First-principles data

Formula	Symmetry	Method	Remark	Volume [Å^3/atom]	experiment
orthorhombic PdCoRu₂W₂Si₆	Fmm2, No. 42	PBEsol	-	15.2	-
tetragonal ordered TaVSi₂As₀.₅P₁.₅	I4mm, No. 107	PBEsol	-	14.2	-
Zn2Sn2As2PSb	P1	SevenNet-0 (machine-learned potential)	-	26.7	-
NiCu	P63/mmc	EAM (force field)	-	11.4	-
orthorhombic AgScSe₂	P2₁2₁2₁, No. 19	HSE06	-	22.4	-
cubic Al₄FeV₃Mn₈	Pm3̄m, No. 221	PET-OMat-S (machine-learned potential)	-	12.2	-
tetragonal ordered Ba₀.₅Sr₀.₅LaCo₂O₅	I4/mmm, No. 139	PBEsol	doubtful	12.2	-
trigonal Cu₆Ca₃As₃SbP₂	P31m, No. 157	PBEsol	-	18.6	-
tetragonal MnCu₂SiS₄	I4̄2m, No. 121	PBEsol	-	17.8	-
monoclinic W₂Mo₃NbCN₅	Pm, No. 6	HSE06	-	10.1	-
hexagonal GaMg₂	P6₃/mmc, No. 194	PET-OMAD-S (machine-learned potential)	-	20.2	GaMg2 (P-62c): volume = 20.15 Å³/atom (diffraction)
cubic InFe₇CN	F4̄3m, No. 216	BEEF-vdW	-	11.6	-
cotunnite HfO2	Pnma	SevenNet-0 (machine-learned potential)	-	10.1	HfO2 (P21/c): volume = 11.53 Å³/atom (diffraction)
V7W2Mo2	C2/m	PBEsol	-	13.8	-
chalcopyrite SnCdSb₂	-	r²SCAN	-	35.0	-
ThCr2Si2-type Co₂NdP₂	-	PET-OMat-S (machine-learned potential)	-	14.8	-